First-principles data

With GGA-PBE, we obtain for delta-WC ((0001) plane strained biaxially by -1%) (remark: without LO-TO splitting) a highest-frequency Γ mode without LO–TO splitting of 615 1/cm.

With MACE-MPA-0 (machine-learned potential), we obtain for RuNbCN [P3m1, #156] a C11 of 199.4 GPa, a C12 of 94.04 GPa, a C13 of 88.80 GPa, a C33 of 257.9 GPa and a C44 of -113.7 GPa.

Calculations on GaCuTe₂ [R3m, #160] with r²SCAN yield a formation energy from the elements of -0.29 eV/atom. Experimentally, GaCuTe2 (I-42d) has a formation enthalpy of -168.2 kJ/mol.

With GW (G0W0@PBE), we obtain for HfSiC2 [R3m] (at 9 GPa) a calculated smallest direct gap of 1.650 eV.

Calculations on an atomically thin sheet of CdSnSSe with LDA yield an E_vac − E_VBM of 4.34 eV.

Calculations on GeIn₂S₂Te₂ [Imm2, #44] with GGA-PBE yield a formation energy from the elements of -0.21 eV/atom.

Calculations on vuorelainenite (V₂MnO₄) with GGA-PBEsol (remark: not the ground state) yield a near-Fermi-level density of states (DOS, window half-width ≈ 0.4 eV) of 0.797 states/eV per atom, a spin polarisation in the vicinity of the Fermi level of 68.71 % and a largest atomic spin magnetic moment of 4.264 μB. In experiments on it, the ordered moment is 4.2 μB (for Mn, roughly, at 5 K, by neutron diffraction, on a powder).

With LDA, we obtain for Rh a DOS at the Fermi level of 1.190 states/eV per atom, a Fermi-surface average of vF of 6.503 10⁵ m/s, a Hill shear modulus of 184.0 GPa, an E_Hill of 463.2 GPa, a C11 of 503.6 GPa and a C12 of 227.8 GPa. In experiments on it, the shear modulus is 150 GPa (fcc), the Young's modulus is 380 GPa (fcc, 298 K, annealed), the C11 is 413 GPa (fcc, 300 K) and the C12 is 194 GPa (fcc, 300 K).